Calculated properties

When In8S3Se5 (P3m1) is calculated with PET-OMat-S+D3(BJ) (machine-learned potential), the energy of formation is -0.53 eV/atom.
We ran PBE on AlB3N4 (P-43m) and found that its volume is 7.1 Å³/atom.
When AuLiI2 (R3m) is calculated with PBEsol, the density is 5.860 g/cm³, the mean distance to the nearest neighbour is 2.752 Å, the lattice constant a is 4.577 Å and the mean distance from the Li site to its 4 nearest neighbours is 2.751 Å.
When a sheet of Mn2PSbS6 is calculated with PBE, the mean distance to the nearest neighbour is 2.225 Å, the height between the outermost atoms is 3.385 Å, the lattice constant a is 6.022 Å and the mean distance from the Sb site to its 4 nearest neighbours is 2.612 Å.
We ran LDA on CsO2Y (P4mm) and found that its theoretical smallest direct gap is 0.398 eV.
When CaTiO3 (Pm-3m) (on the lattice of PbTiO3) is calculated with GLLB-SC (remark: doubtful), the hole mass (harmonic mean over directions) is 1.477 m_e.
When beta-InSe is calculated with PBE+D3, the lowest optical phonon at the zone centre (negative if imaginary) is 19.37 cm⁻¹.
We ran GLLB-SC on Br4CdHg (C2/m) and found that its mean electron mass is 0.36 m_e.
We ran PBEsol on O4TiW (I-4m2) and found that its elastic constant C33 is 252.7 GPa, its elastic constant C44 is 61.57 GPa, its Poisson's ratio (Hill average) is 0.260, its longitudinal speed of sound in a polycrystal is 6.763 km/s, its transverse speed of sound in a polycrystal is 3.852 km/s and its elastic Debye temperature is 577.1 K.
We ran MEAM (force field) on CoFe (R-3m) (-1.5% uniaxial strain along [0001]) and found that its volume is 11.5 Å³/atom. When unstrained CoFe (Pm-3m) is measured, the volume is 11.66 Å³/atom (diffraction).
We ran PBE+D3(BJ) on 3R-GaSe and found that its volume is 24.5 Å³/atom. Measurements on GaSe (P63/mmc) find a volume of 24.13 Å³/atom (diffraction).
When CsI3Mn (P6_3/mmc) is calculated with PBE, the volume is 42.3 Å³/atom. In experiments on CsI3Mn (P63/mmc), the volume is 40.42 Å³/atom (diffraction).
When C11b Si2W (-3% [100] uniaxial strain) is calculated with MACE-MPA-0 (machine-learned potential), the lowest optical phonon at the zone centre (negative if imaginary) is 248.7 cm⁻¹.
We ran PET-MAD-S 1.6 (machine-learned potential) on epsilon-Fe (+1% (0001) biaxial strain) and found that its volume is 10.0 Å³/atom. In experiments on unstrained Fe (Im-3m), the volume is 11.78 Å³/atom (298 K, diffraction).
When Al3GaO8Zn2 (R-3m) is calculated with WC (remark: doubtful: it includes the strain energy of another functional's geometry), the energy of formation is -2.47 eV/atom.
When FeO (Fm-3m) (+2.4% biaxial strain in the (111) plane) is calculated with PBEsol, the net moment is 2.00 μB/atom.
We ran MACE-MPA-0 (machine-learned potential) on CoSi2V (P2_1) and found that its volume is 12.0 Å³/atom.
When Al3GaIn2N6 (P3m1) (at a pressure of 5 GPa) is calculated with PBE, the mean electron mass is 0.18 m_e.
We ran PET-OMat-S (machine-learned potential) on In4PAs3 (I-42m) and found that its bulk modulus is 50 GPa.
We ran PBEsol on a sheet of Bi2Te3 (+1% biaxial strain in its plane) and found that its mean distance to the nearest neighbour is 3.089 Å, its height between the outermost atoms is 7.426 Å, its shortest distance from Te to its first shell of neighbours is 3.052 Å and its longest distance from Te to its first shell of neighbours is 3.237 Å.
We ran PET-OMat-S (machine-learned potential) on GaP (R-3m) and found that its volume is 21.1 Å³/atom. In experiments on GaP (F-43m), the volume is 20.24 Å³/atom (diffraction).
When I6PbSrTl2 (C2/m) (ε_biax = -4.5% in the (001) plane, all other strains zero) is calculated with PBE, the theoretical smallest direct gap is 2.438 eV.
We ran rigid-ion Morse (force field) on Ge2O8SiSn (Immm) (ε_biax = -2.4% in the (010) plane, all other strains zero) and found that its energy relative to the unstrained cell is 24.60 meV/atom and its mean in-plane stress, positive in tension is -17.77 GPa.
We ran PBEsol on GaIn3Sb4 (P-43m) and found that its bulk modulus is 45 GPa.
When Ga3InSSe3 (P3m1) (ε_biax = +1.6% in the (0001) plane, all other strains zero) is calculated with HSE06@PBE, the theoretical smallest direct gap is 1.091 eV.
When GeO8Si3 (C2) (+2.25% [010]/[001] shear strain) is calculated with PBEsol, the mean electron mass is 0.60 m_e.
When Ge2Pt3RuSi2 (Pm) is calculated with MACE-MPA-0 (machine-learned potential), the lowest optical phonon at the zone centre (negative if imaginary) is 58.83 cm⁻¹.
When B2La (P6/mmm) (+1.5% (11-20) biaxial strain) is calculated with PET-MAD-S 1.6 (machine-learned potential), the volume is 14.0 Å³/atom.
We ran r2SCAN on CO8Ti3 (R3m) and found that its theoretical smallest direct gap is 3.212 eV.
When Ir2CoAl3 (C2/m) (+2.4% uniaxial strain along [010]) is calculated with PBEsol (remark: doubtful), the density of states within about 0.4 eV of the Fermi level is 0.340 states/eV per atom and the spin polarisation near the Fermi level is 12.70 %.
When AlGa2N3 (Cm) is calculated with WC, the volume is 11.2 Å³/atom.
We ran PBE on Rb2PbO3 (Cmc21) and found that its lattice constant a is 11.16 Å, its lattice constant b is 7.466 Å, its lattice constant c is 6.143 Å, its density is 5.532 g/cm³, its mean distance to the nearest neighbour is 2.372 Å and its shortest distance from O to its first shell of neighbours is 2.055 Å. Experiment gives Rb2PbO3 (Cmc21) a = 10.84, b = 7.49, c = 6.01 Å (on the paper's own axes). Experiment gives Rb2PbO3 (Pnma) a density of 5.69 g/cm³ (directly measured, not X-ray density).